Simulation summary

## orthorhombic Ni₂GeSi (space group Pmc2₁)
hybrid DFT (HSE06) results
cell volume per atom: 12.5 Å3/atom

## Cs4AgI3 (space group Cmmm), at 2 GPa
hybrid DFT (HSE06) results
cell volume per atom: 50.4 Å3/atom

## A15 Ta₃Sn, biaxially strained by -3.6% in the (001) plane
DFT (r2SCAN) results
cell volume per atom: 17.7 Å3/atom
lab value: unstrained Ta3Sn (Pm-3n): volume 18.36 Å³/atom (diffraction)

## tetragonal PdNi₂Cd₃ (space group P4/mmm)
SevenNet-0 (machine-learned potential) results
cell volume per atom: 16.0 Å3/atom

## Zr2Ir3In2 (space group R-3m)
DFT-PBEsol results
cell volume per atom: 18.8 Å3/atom

## monoclinic Hf₃ZrSe₆Te₂ (space group P2/m)
rVV10 results
cell volume per atom: 27.4 Å3/atom

## rhombohedral K₃CuC₄N₄ (space group R3c)
DFT (r2SCAN) results
cell volume per atom: 19.1 Å3/atom

## antifluorite dimagnesium silicide
mBEEF results
cell volume per atom: 20.8 Å3/atom
lab value: volume 21.34 Å³/atom (diffraction)

## tetragonal TiHfSb (space group I4/mmm)
HSE03 results
cell volume per atom: 20.6 Å3/atom

## tetragonal MgCd₃Te₄ (space group P4̄m2)
DFT-PBEsol results
cell volume per atom: 34.0 Å3/atom

## orthorhombic Ir₂CrGaO₈ (space group Immm)
SevenNet-0 (machine-learned potential) results
cell volume per atom: 10.8 Å3/atom

## rhombohedral barium hexafluoroplumbate(IV) (BaPbF₆) (space group R3̄)
PET-MAD-S 1.6 (machine-learned potential) results
cell volume per atom: 15.1 Å3/atom
lab value: BaPbF6 (R-3m): volume 15.08 Å³/atom (diffraction)